Calculated properties

Formula & Symmetry & System & Method & Remark & Result & lab value \\
\hline
Ta2MoC3 & C2/m & -0.75% uniaxial strain along [001] & PET-OMat-S (machine-learned potential) & - & energy relative to the unstrained cell 0.870 meV/atom; uniaxial stress, positive in tension -3.393 GPa & - \\
Al$_2$BN$_3$ & P3m1 & pressurized to 2 GPa & PBEsol & doubtful & electron effective mass 0.67 electron masses & - \\
indium monochloride (InCl) & - & nanosheet & PW91 & - & electron affinity 2.41 eV & - \\
BiMn$_2$ScO$_6$ & R3 & - & LDA+U & - & magnetic moment 0.80 μB per atom & - \\
Ta$_4$GeC$_3$ & P-43m & uniaxial [001] strain of +1% & PET-OMAD-S (machine-learned potential) & - & energy relative to the unstrained cell 0.702 meV/atom; uniaxial stress, positive in tension 1.468 GPa & - \\
ordered Hf$_{0.5}$Zr$_{0.5}$N & P3m1 & - & PET-OMat-S (machine-learned potential) & - & shear modulus (Hill average) 141.1 GPa; Young's modulus (Hill average) 353.1 GPa; elastic constant C11 450.1 GPa; elastic constant C12 142.3 GPa; elastic constant C13 116.2 GPa; elastic constant C33 479.0 GPa & - \\
Zn$_4$InGaO$_7$ & P6$_3$/mmc & (0001) in-plane biaxial strain of +2.4% & r2SCAN & - & electron effective mass 0.20 electron masses & - \\
PbOsPAs & P3m1 & - & r2SCAN & - & density 8.415 g/cm³; mean distance to the nearest neighbour 2.422 Å; lattice constant a 3.712 Å; lattice constant c 8.325 Å; mean distance from the Os site to its 4 nearest neighbours 2.269 Å & - \\
CdZnSe2 & P3m1 & - & HSE06@PBE & - & calculated smallest direct gap 1.619 eV & CdZnSe2 (alloy, F-43m): band gap 2.1 eV (experimental value quoted from Adachi's 2009 compilation) \\
dibarium silicide (Ba$_2$Si) & Fm-3m & - & r2SCAN & - & lowest optical phonon at the zone centre (negative if imaginary) 77.18 cm⁻¹ & - \\
MoSeTe & - & nanosheet & PBE & - & calculated band gap 1.28 eV & - \\
Zn3SeTe2 & P63mc & - & Stillinger-Weber (force field) & - & elastic constant C44 25.23 GPa & - \\